{"compound": "hcp Y", "space_group": "P63/mmc", "method": "r2SCAN meta-GGA", "density of electronic states g(E) within roughly 0.2 eV on either side of the Fermi level [states/eV per atom]": 1.865, "ħω_p (directional average) [eV]": 3.926, "in-plane Drude plasma frequency [eV]": 3.229, "intraband plasma energy for polarisation parallel to the c axis [eV]": 5.038, "(ρλ)_avg over directions [10⁻¹⁶ Ω m²]": 10.76, "(ρλ)_ab [10⁻¹⁶ Ω m²]": 16.37}
{"compound": "scheelite-type SrMoO4", "space_group": "I4_1/a", "method": "DFT-LDA", "electron effective mass [m₀]": 2.25}
{"compound": "GeC", "space_group": "R-3m", "system": "+2.4% equibiaxial strain in (0001)", "method": "GGA-PBEsol", "average volume per atom [Å³ per atom]": 12.8}
{"compound": "rock-salt SrSe", "space_group": "Fm-3m", "method": "r2SCAN meta-GGA", "theoretical direct gap E_g,dir [eV]": 3.271, "observed": "smallest direct gap 4.47 eV (NaCl type, single crystal, 2 K, direct gap at X point)"}
{"compound": "K2Te", "space_group": "Fm-3m", "system": "+1% uniaxial strain along [001]", "method": "HSE06@PBE", "theoretical direct gap E_g,dir [eV]": 2.884}
{"compound": "Mg3ZnSe4", "space_group": "Cm", "method": "PBE+D3", "electron effective mass [m₀]": 0.17}
{"compound": "HfZrCN", "space_group": "P4/mmm", "method": "SevenNet-0 (machine-learned potential)", "average volume per atom [Å³ per atom]": 12.4}
{"compound": "NiAgIn2", "space_group": "Fm-3m", "method": "PET-OMat-S (machine-learned potential)", "formation enthalpy [eV atom⁻¹]": 0.04}
{"compound": "CuPt-ordered GaAlAs2", "space_group": "R3m", "method": "vdW-DF-cx", "hole effective mass (harmonic mean over directions) [m₀]": 0.176}
{"compound": "ZnSiN2", "space_group": "R-3m", "system": "-0.8% biaxial strain in the (0001) plane", "method": "GGA-PBEsol", "speed of sound (longitudinal, polycrystalline) [km s⁻¹]": 8.618, "shear sound speed (polycrystalline) [km s⁻¹]": 4.719, "Debye temperature derived from elastic moduli [K]": 770.0}
{"compound": "2H-SiC", "system": "+2% equibiaxial strain in (0001)", "method": "SevenNet-l3i5 (machine-learned potential)", "average volume per atom [Å³ per atom]": 10.8, "observed": "unstrained SiC (P63mc): volume 10.34 Å³/atom (diffraction)"}
{"compound": "CuNi2Si", "space_group": "Fm-3m", "method": "GGA-PBEsol", "theoretical band-gap energy [eV]": 0.00}
{"compound": "rutile SnO2", "space_group": "P42/mnm", "system": "-0.8% biaxial strain in the (001) plane", "method": "r2SCAN meta-GGA", "hole effective mass (harmonic mean over directions) [m₀]": 1.394, "ΔE vs. the undeformed cell [meV atom⁻¹]": 1.788, "half-trace of the in-plane stress tensor (compression negative) [GPa]": -2.711}
{"compound": "hcp Re", "space_group": "P6_3/mmc", "system": "+2.4% equibiaxial strain in (0001)", "method": "GGA-PBEsol", "product of resistivity and electron mean free path along the c direction [10⁻¹⁶ Ω m²]": 4.777, "ΔE vs. the undeformed cell [meV atom⁻¹]": 36.52, "half-trace of the in-plane stress tensor (compression negative) [GPa]": 15.93}
{"compound": "HfVCSi", "space_group": "P4/mmm", "method": "PET-OMat-S (machine-learned potential)", "Voigt–Reuss–Hill shear modulus [GPa]": 69.81, "E_VRH [GPa]": 180.6, "elastic stiffness coefficient c11 [GPa]": 203.1, "elastic stiffness coefficient c12 [GPa]": 135.8, "elastic stiffness coefficient c13 [GPa]": 51.53, "elastic stiffness coefficient c33 [GPa]": 454.1}
{"compound": "D022 NbAl3", "method": "GGA-PBEsol", "elastic stiffness coefficient c33 [GPa]": 284.1, "elastic stiffness coefficient c44 [GPa]": 109.6, "ħω_p (directional average) [eV]": 1.640, "in-plane Drude plasma frequency [eV]": 1.588, "intraband plasma energy for polarisation parallel to the c axis [eV]": 1.740, "(ρλ)_avg over directions [10⁻¹⁶ Ω m²]": 73.95}